First-principles data

PET-MAD-S 1.6 (machine-learned potential) predicts that orthorhombic Cr1 Ni1 W1 in Imma, orthorhombic ((010) in-plane biaxial strain of -2%) has a mean atomic volume of 12.2 Å³/atom.
PBEsol gives Heusler-type trimanganese silicide (remark: doubtful) a mean atomic volume of 10.8 Å³/atom. In experiments on it, the volume is 11.71 Å³/atom (diffraction).
AM05 predicts that WAlCu in I4mm has a mean atomic volume of 13.8 Å³/atom.
PBEsol predicts that Cr7Ga in I4/mmm (remark: doubtful) has a mean atomic volume of 11.7 Å³/atom.
r²SCAN+rVV10 gives 1T-palladium diselenide a mean atomic volume of 19.9 Å³/atom. In the lab, PdSe2 (Pbca) shows a volume of 21.20 Å³/atom (diffraction).
MACE-MPA-0 (machine-learned potential) predicts that tetragonal Al3 Co3 Cu1 Ru1 in P4mm, tetragonal has a mean atomic volume of 12.5 Å³/atom.
rVV10 predicts that alpha-lead monoxide in P4/nmm, tetragonal has a mean atomic volume of 20.8 Å³/atom. In experiments on PbO (P4/nmm), the volume is 19.67 Å³/atom (182 K, diffraction).
SevenNet-0 (machine-learned potential) predicts that triclinic H1 P1 Se5 Zn2 in P-1, triclinic (remark: doubtful: it relaxed to a cell whose proportions differ from the given one's by over 8%) has a mean atomic volume of 29.5 Å³/atom.